Simulation summary

compound	symmetry	system	expt.	functional	remark	result
MgCd4Te5	R3m	+2.25% uniaxial deformation along [1-100], cell otherwise fixed	-	SG4	-	calculated band gap Eg 0.83 eV
Pt2Si	I4/mmm	+5.4% shear strain between [110] and [001]	-	optB88-vdW	-	calculated band gap Eg 0.00 eV
CsBrF2	R-3m	(0001) in-plane biaxial strain of -1.5%	-	r2SCAN meta-GGA	-	total energy per atom referenced to zero strain 1.042 meV/atom; average in-plane stress (tensile positive) -0.482 GPa
AgSbSe	C2/m	-	-	HSE06 hybrid DFT	-	ΔEf -0.10 eV atom⁻¹
Ca3SiO5	P-43m	-	Ca3SiO5 (phase not stated): formation enthalpy = -688.1 kcal/mol (single crystal, 298 K)	HSE06 hybrid DFT	doubtful: two programs disagree under PBEsol	ΔEf -3.07 eV atom⁻¹
LaCuO3	R-3c	-	-	SevenNet-l3i5 (machine-learned potential)	-	ΔEf -2.01 eV atom⁻¹
BaPdAgZn	R3m	-	-	DFT (PBEsol)	-	DOS within ~0.2 eV of EF 0.430 states/eV per atom; ⟨vF⟩ 5.508 10⁵ m/s; Hill-averaged shear modulus GH 21.25 GPa; aggregate Young's modulus Y (VRH) 55.98 GPa; c11 97.72 GPa; c12 44.70 GPa
In3Al3Sb2As4	P3m1	-	-	MACE-MPA-0 (machine-learned potential)	-	Hill-averaged shear modulus GH 23.07 GPa; aggregate Young's modulus Y (VRH) 60.55 GPa; c11 90.83 GPa; c12 37.88 GPa; c13 32.16 GPa; c33 97.62 GPa
Hg2MgSSe2	P3m1	-	-	r2SCAN meta-GGA	-	calculated density 6.253 g cm⁻³; average nearest-neighbor distance 2.582 angstrom; cell length a 4.260 angstrom; unit-cell edge length c 20.80 angstrom; Mg-site bond length averaged over the 4 nearest neighbours 2.548 angstrom
Al6P5As	P3m1	under 0.5 GPa	-	DFT (PBEsol)	-	cell volume per atom 20.8 Å³/atom
Hg3Zn2Te5	I-4m2	ε_[001] = +1.2%, uniaxial	-	r2SCAN+D3(BJ)	-	cell volume per atom 32.1 Å³/atom
K3NaSe4O10	Pm	-	-	DFT (PBEsol)	doubtful	average electron effective mass 2.61 m_0
CsKMnF2Cl4	I-4m2	-	-	MACE-MPA-0 (machine-learned potential)	-	cell volume per atom 27.8 Å³/atom
MgLu3N	Pm-3m	-	-	TPSS	-	ΔEf -0.78 eV atom⁻¹
wurtzite CdSe	-	ε_[1-100] = +2%, uniaxial	unstrained CdSe (P63mc): volume = 28.05 Å³/atom (diffraction)	BEEF-vdW	-	cell volume per atom 30.8 Å³/atom
TiV2Ir	P42/mmc	-	-	r2SCAN meta-GGA	-	room-temperature resistivity 29.2 μΩ-cm
Tl2PbBr2I2	C2/m	-	-	DFT (PBEsol)	-	cell volume per atom 37.2 Å³/atom
TiMo5	Cmmm	-	-	DFT (PBEsol)	-	lowest ω_opt(Γ) (< 0 if imaginary) 147.6 cm-1
Ge5Si3	Cm	(010) in-plane biaxial strain of -1%	-	r2SCAN meta-GGA	-	lowest ω_opt(Γ) (< 0 if imaginary) 74.19 cm-1
TiZrTaSe6	P3m1	+1.5% biaxial strain parallel to (0001), zero out-of-plane strain	-	r2SCAN-L	-	DOS within ~0.2 eV of EF 0.405 states/eV per atom
Sc2In2AlN5	R-3m	under 4.5 GPa	-	r2SCAN meta-GGA	without LO-TO splitting	highest phonon wavenumber at q = 0 (without LO–TO splitting) 696 cm-1
NbSn2PtTe8	P2/m	-	-	LDA+SOC	doubtful: it includes the strain energy of another functional's geometry	ΔEf -0.19 eV atom⁻¹
Y2NiAuC	P4/mmm	same cell size and shape as Y2NiCuC	-	r2SCAN+rVV10	-	DOS within ~0.2 eV of EF 0.589 states/eV per atom; largest local spin magnetic moment μ_spin 0.000 Bohr magnetons
Na2LiRhCl6	R3	ε_[0001] = +1.6%, uniaxial	-	MACE-MPA-0 (machine-learned potential)	-	cell volume per atom 25.2 Å³/atom